Computed values

derived from r2SCAN and from the RPA on formation and cohesion (on PBE's orbitals) run on RuNbSb half-Heusler finished: RPA correction to the formation energy = 0.04 eV atom⁻¹
hybrid DFT (HSE06) run on ordered Ge0.5Si0.5O2 (#5) finished: volume per atom = 18.3 Å³ per atom
r2SCAN+rVV10 run on ordered CsHg0.5Zn0.5F3 (#187) finished: volumetric mass density = 6.08 g/cm^3, E_hull (compound itself excluded from the hull) = 22 meV atom⁻¹, atomization energy per atom = 3.46 eV atom⁻¹
DFT (PBE) run on BeNi (#221) finished: volume per atom = 8.9 Å³ per atom
hybrid DFT (HSE06) run on BiAgO2 (#15) finished: net spin moment = 0.00 μB/atom
r2SCAN+rVV10 with independent particles and HSE06's gap, where absorption reaches 1 per μm run on Ba2NH (#166), gap: HSE06, wavelength: 589, thickness: 500 (remark: by direct transitions alone, 0.31 eV above the indirect gap) finished: absorption onset (α = 1 μm⁻¹) = 2.24 eV
DFT (r2SCAN) run on Ca2Fe2VO8 (P1) finished: maximum atomic magnetic moment μ_max = 3.69 Bohr magnetons, magnetization = 0.00 T, FM stabilisation energy against the most favourable competing order = -50 meV per magnetic atom
hybrid DFT (HSE06) run on layered perovskite TiLaKO4 finished: computed direct gap Eg^dir = 4.25 eV [experiment: band gap = 4.09 eV (powder)]